DFT results

## Na2CrMoS4 in P2/m
DFT (r2SCAN) results
volume: 18.3 Å³/atom

## CsCr3As3 in P21/m, no spin
r2SCAN+rVV10 results
volume: 23.0 Å³/atom

## potassium manganese sulfide (K$_{2}$Mn$_{3}$S$_{4}$) in Pccm, orthorhombic
r2SCAN+rVV10 results
volume: 23.6 Å³/atom

## MnO$_{5}$PV in P-1, triclinic
r2SCAN+U results
volume: 11.4 Å³/atom

## Li2CaTa2O7 in I4/mmm
DFT (r2SCAN) results
volume: 11.7 Å³/atom

## scandium iridium carbide (Sc$_{3}$IrC$_{4}$) in C2/m, monoclinic
DFT (PBE) results
volume: 11.7 Å³/atom
measured: volume 11.57 Å³/atom (diffraction)

## uranium aluminum carbide (U$_{2}$Al$_{3}$C$_{4}$) in P6$_{3}$/mmc, hexagonal
DFT (PBE) results
volume: 13.0 Å³/atom

## BaTi2SnO6 in I4mm
DFT (r2SCAN) results
volume: 13.8 Å³/atom

## Cl$_{4}$Ge$_{3}$Te in C2, monoclinic
rev-vdW-DF2 results
volume: 28.1 Å³/atom

## intermetallic CePtAu in C2/m, monoclinic
r2SCAN+rVV10 results
volume: 21.6 Å³/atom

## NaBiS$_{2}$ (sodium bismuth sulfide) in I4$_{1}$/amd, tetragonal
DFT (PBE) results
volume: 24.0 Å³/atom

## BaGa2Se4 in Cccm
DFT (r2SCAN) results
volume: 29.4 Å³/atom

## C$_{3}$Cl$_{6}$Nb$_{2}$Ti$_{4}$ in C2/m, monoclinic
r2SCAN+D4 results
volume: 16.1 Å³/atom

## Ca4MnO5 in Immm
r2SCAN+U results
volume: 13.2 Å³/atom

## calcium praseodymium oxide (CaPr$_{2}$O$_{4}$) in Pbam, orthorhombic
DFT (r2SCAN) results
volume: 15.5 Å³/atom

## rubidium osmium oxide (Rb$_{2}$OsO$_{5}$) in P6$_{3}$/mmc, hexagonal
DFT (PBE) results
volume: 20.9 Å³/atom

## CoAs in Pnma
DFT (PBE) results
volume: 13.5 Å³/atom
measured: volume 13.52 Å³/atom (diffraction)

## La3BiSe3 in R3c
r2SCAN+rVV10 results
volume: 28.4 Å³/atom

## Li$_{2}$Si$_{2}$O$_{5}$ (lithium disilicate) in C222$_{1}$, orthorhombic
DFT (r2SCAN) results
volume: 12.6 Å³/atom
measured: Li2Si2O5 (Ccc2): volume 11.23 Å³/atom (293 K, diffraction)

## Mn$_{2}$SbTe in Pnma, orthorhombic
DFT (r2SCAN) results
volume: 23.2 Å³/atom

## GeK$_{2}$Sc$_{2}$Te$_{5}$ in R3m, rhombohedral
r2SCAN+rVV10 results
volume: 31.0 Å³/atom

## strontium titanium iridium oxide (Sr$_{2}$TiIrO$_{6}$) in C2/m, monoclinic
DFT (r2SCAN) results
volume: 12.1 Å³/atom

## monoclinic B$_{3}$Ni$_{4}$
DFT (PBE) results
volume: 8.6 Å³/atom
measured: volume 8.52 Å³/atom (diffraction)

## cadmium hafnium titanium oxide (Cd$_{2}$HfTiO$_{6}$) in R3, rhombohedral
DFT (r2SCAN) results
volume: 12.0 Å³/atom